{"formula": "NiCdSn2", "sg": "P-3m1", "xc": "PET-OMat-S (machine-learned potential)", "volume [Å^3/atom]": 21.9}
{"formula": "hexagonal ordered Ta₀.₅Nb₀.₅SeTe", "sg": "P6̄m2, #187", "xc": "DFT (LDA)", "remark": "doubtful", "density of electronic states g(E) within roughly 0.4 eV on either side of the Fermi level [states/eV per atom]": 0.803}
{"formula": "In4AlP5", "sg": "I-4", "xc": "HSE06@PBE", "calculated smallest direct gap [eV]": 1.589, "experiment": "Al0.2In0.8P (P63mc): band gap = 1.8 eV (nanostructure, 300 K, broad cathodoluminescence peak assigned to the shell)"}
{"formula": "tetragonal SnZrSr₂O₆", "sg": "I4/m, #87", "case": "Ba-for-Sr substitution, 1 in 6", "xc": "DFT-PBEsol", "cell parameter a [Å]": 5.749, "lattice constant c [Å]": 8.273, "⟨d⟩ from the doped site to its 8 NNs [Å]": 2.799, "lattice volume change on a per-atom basis [%]": 1.220}
{"formula": "monoclinic AlGaS₃", "sg": "C2/m, #12", "xc": "PW91", "conduction-band effective mass [m_0]": 0.61}
{"formula": "K2Au2GeSe4", "case": "(010) film, about 10 Å thick (on the ordered crystal's own axes), with Te for the outermost Se", "xc": "PW91", "calculated bandgap [eV]": 1.30}
{"formula": "rutile-type ZrO₂", "sg": "P4₂/mnm, #136", "case": "N-for-O substitution, 1 in 16", "xc": "SevenNet-l3i5 (machine-learned potential)", "substitution energy [eV]": 5.42}
{"formula": "orthorhombic InAlScYN₄", "sg": "Pmm2, #25", "xc": "DFT-r2SCAN", "conduction-band effective mass [m_0]": 0.69}
{"formula": "trigonal Ga₅InAs₆", "sg": "P3m1, #156", "case": "Zn-for-Ga substitution (site 2 of 5), 1 in 20", "xc": "revPBE+D3(BJ)", "remark": "doubtful: it includes the strain energy of another functional's geometry", "substitution energy [eV]": 0.59}
{"formula": "matlockite-type BaFI", "sg": "P4/nmm", "xc": "PBE+D3(BJ)", "remark": "doubtful: it includes the strain energy of another functional's geometry", "ΔEf [eV/atom]": -3.12}
{"formula": "tetragonal NiCoFe₂(110) slab", "sg": "P4/mmm, #123", "case": "6.2 Å film", "xc": "DFT-PBE", "density of electronic states g(E) within roughly 0.2 eV on either side of the Fermi level [states/eV per atom]": 0.954, "spin polarisation near the Fermi level [%]": -58.11, "maximum local spin moment [μ_B]": 2.930}
{"formula": "monoclinic W₄InScCu₂O₁₆", "sg": "C2, #5", "xc": "DFT-PBEsol", "ΔEf [eV/atom]": -2.08}